Simulation summary

RhNiPt2Al4 in Imm2, -0.8% uniaxial strain along [010]
functional: PBEsol
volume: 13.4 Å³ per atom

Hf2CN in P4/nmm
functional: r2SCAN
average DOS within approximately ±0.4 eV of the Fermi level: 0.171 states/eV per atom
total energy with respect to the Pmm2-ordered phase: 11.92 meV atom⁻¹

In6P3NSb2 in P3m1
functional: PBEsol
average DOS within approximately ±0.4 eV of the Fermi level: 0.119 states/eV per atom

orthorhombic copper germanide
functional: BEEF-vdW
average DOS within approximately ±0.2 eV of the Fermi level: 0.272 states/eV per atom

Tl3WO3F3 in R3
functional: SevenNet-0 (machine-learned potential)
volume: 20.0 Å³ per atom

Np in P4/nmm, +3% biaxial strain in the (001) plane
functional: CHGNet 0.3.0 (machine-learned potential)
remark: doubtful: it relaxed to a cell whose proportions differ from the given one's by over 8%
E(ε) − E(0): 12.72 meV atom⁻¹
avg. in-plane stress (+ = tension): 3.438 GPa

Ag4WO5 in I4/m
functional: GAM
volume: 15.6 Å³ per atom

Fe5Sn4Si in P4/mmm
functional: HSE06
calculated band gap: 0.00 eV

Hf4C3O in R-3m, on the lattice of Ti4C3O
functional: HSE06
calculated band gap: 0.00 eV

HfCo5 in F-43m
functional: PET-OMat-S (machine-learned potential)
remark: without LO-TO splitting
maximum zone-center phonon frequency (no LO-TO splitting): 352 1/cm

Mn2NiIn3 in P4/mmm
functional: MACE-MPA-0 (machine-learned potential)
second-order elastic constant C44: 53.15 GPa
isotropic Poisson ratio (VRH): 0.312
polycrystalline longitudinal elastic wave velocity vl: 3.890 km s⁻¹
vt (polycrystal): 2.034 km s⁻¹
Debye temperature from elastic constants: 262.6 K

Sr2BaAsPO8 in R3m
functional: MACE-MPA-0 (machine-learned potential)
formation energy from the elements: -2.73 eV atom⁻¹

Na2MgGeS4 in I-42m
functional: LDA
formation energy from the elements: -1.07 eV atom⁻¹

Y2CoPdC in P4/mmm, (001) plane strained biaxially by +1%
functional: BEEF-vdW
average DOS within approximately ±0.2 eV of the Fermi level: 0.502 states/eV per atom
E(ε) − E(0): 2.648 meV atom⁻¹
avg. in-plane stress (+ = tension): 2.389 GPa

FrLiHgSe2 in I-4m2
functional: SCAN
me*: 0.14 m0

Nb3W3Mo2 in Cmm2, +1% uniaxial strain along [100]
functional: r2SCAN
a-axis lattice constant: 3.231 Å
unit cell dimension b: 4.521 Å
unit-cell edge length c: 18.16 Å
ρ_calc: 12.79 g/cm^3
mean nearest-neighbor separation: 2.753 Å
d_min(Nb–first shell): 2.779 Å

FePb4S2Te3 in I4mm
functional: PET-OMat-S (machine-learned potential)
formation energy from the elements: -0.23 eV atom⁻¹

chlorotrifluoromethane in Cmc2_1
functional: rVV10
volume: 15.5 Å³ per atom

Rb2CrCl2Br2 in I4/mmm, ↑↓↑↓ spin stacking of (101) planes
functional: r2SCAN
remark: doubtful: it includes the strain energy of another functional's geometry
E − E(FM start): 161.9 meV per Cr atom

CuIrNiAl in Pmmm
functional: PBEsol
remark: without LO-TO splitting
maximum zone-center phonon frequency (no LO-TO splitting): 373 1/cm

L12 Ag3In
functional: MVS
calculated band gap: 0.00 eV

BaSrScFeO6 in F-43m
functional: PBEsol
remark: not the ground state
volume: 12.1 Å³ per atom

Mg2MoO5 in Cmcm, at 15 GPa
functional: r2SCAN
a-axis lattice constant: 3.781 Å
unit cell dimension b: 9.463 Å
unit-cell edge length c: 9.597 Å
ρ_calc: 4.344 g/cm^3
mean nearest-neighbor separation: 1.888 Å
d_min(Mg–first shell): 1.925 Å

TaSn2 in P6_422
functional: r2SCAN+D3(BJ)-ATM
formation energy from the elements: 0.09 eV atom⁻¹

Ni2CuIn4 in R-3m, on the lattice of Ni2CuSn4
functional: PBEsol
second-order elastic constant C33: 113.5 GPa
second-order elastic constant C44: 40.44 GPa
isotropic Poisson ratio (VRH): 0.374
polycrystalline longitudinal elastic wave velocity vl: 3.897 km s⁻¹
vt (polycrystal): 1.747 km s⁻¹
Debye temperature from elastic constants: 222.4 K

Ti9Hg3CN2 in P-3m1
functional: r2SCAN
volume: 14.6 Å³ per atom

Sn3Ge2Si7 in P3m1
functional: HSE06
calculated lowest direct bandgap: 0.726 eV

SrB6 in Pm-3m, -1.5% uniaxial strain along [110]
functional: r2SCAN
ρ_calc: 3.468 g/cm^3
mean nearest-neighbor separation: 1.889 Å
d_min(B–first shell): 1.694 Å
maximum distance from B to its first-shell neighbors: 1.760 Å
⟨ε⊥⟩: 0.366 %
lab value: unstrained SrB6 (Pm-3m): density 3.39 g/cm³ (288 K)

Cs2PtBi2 in Cmcm, constrained to the Cs2PtSb2 lattice
functional: TASK
remark: doubtful
direction-averaged hole mass mh (harmonic mean): 1.575 m0

NbZr2C2 in Immm
functional: r2SCAN
volume: 14.7 Å³ per atom

C4H8I4Sn in P-42_1c, (110) plane strained biaxially by +1.5%
functional: r2SCAN+D3(BJ)
volume: 19.1 Å³ per atom
lab value: unstrained C4H8I4Sn (P-421c): volume 19.25 Å³/atom (298 K, diffraction)

In2Al3As4Sb in Imm2
functional: MS2
remark: doubtful: it includes the strain energy of another functional's geometry
formation energy from the elements: -0.37 eV atom⁻¹